Task: estimate the r2SCAN result for calcite-type GaBO3.
Answer: heat of formation -2.3 eV/atom

Q: What does AM05 give for CeNiC2 (space group Amm2)?
A: The bulk modulus K is 169 GPa.

Q: What does vdW-DF3-opt2 give for Gd5Si3 (space group P63/mcm)?
A: The heat of formation is -0.7 eV/atom.

Experimentally, AlSb (F-43m) has a smallest direct gap of 2.3 eV.
Q: What does r²SCANh give for cubic AlSb (after r2SCAN+rVV10 structural relaxation)?
A: The computed direct band gap is 2.55 eV.

Q: What does vdW-DF-cx give for scheelite HfGeO4?
A: The shear modulus of a randomly oriented polycrystal is 99.0 GPa, the Young's modulus of a randomly oriented polycrystal is 260 GPa, the Poisson coefficient ν in the isotropic approximation is 0.315, the elastic stiffness coefficient c11 is 429 GPa, the elastic stiffness coefficient c12 is 178 GPa and the elastic stiffness coefficient c13 is 142 GPa.

Q: What does PBEsol give for K2Mg(CO3)2 (space group R-3m)?
A: The shear modulus of a randomly oriented polycrystal is 26.9 GPa, the Young's modulus of a randomly oriented polycrystal is 70.0 GPa, the Poisson coefficient ν in the isotropic approximation is 0.299, the elastic stiffness coefficient c11 is 166 GPa, the elastic stiffness coefficient c12 is 51.8 GPa and the elastic stiffness coefficient c13 is 27.1 GPa.

In the lab, LiCaAlF6 (P-31c) shows an optical gap of 11.07 eV (VUV absorption edge at 112 nm).
Task: estimate the HSE06+D3 result for LiCaAlF6 (LiCAF).
Answer: computed direct band gap 10.35 eV

In the lab, SnO (P4/nmm) shows a formation enthalpy of -280.7 kJ/mol (298 K).
Q: What does HSE06 give for alpha-SnO?
A: The heat of formation is -1.2 eV/atom.

Q: What does vdW-DF2 give for NaB3O5 (space group P21/c)?
A: The computed direct band gap is 4.91 eV.

Q: What does BLYP give for HfAg (space group P4/nmm)?
A: The heat of formation is -0.1 eV/atom.

In experiments on Co2Al5 (P63/mmc), the volume is 13.67 Å³/atom (diffraction).
Q: What does rev-vdW-DF2 give for Co2Al5 (space group P63/mmc)?
A: The cell volume per atom is 14 Å3/atom.

Task: estimate the optB86b-vdW result for Ti2GaN MAX phase.
Answer: heat of formation -1.3 eV/atom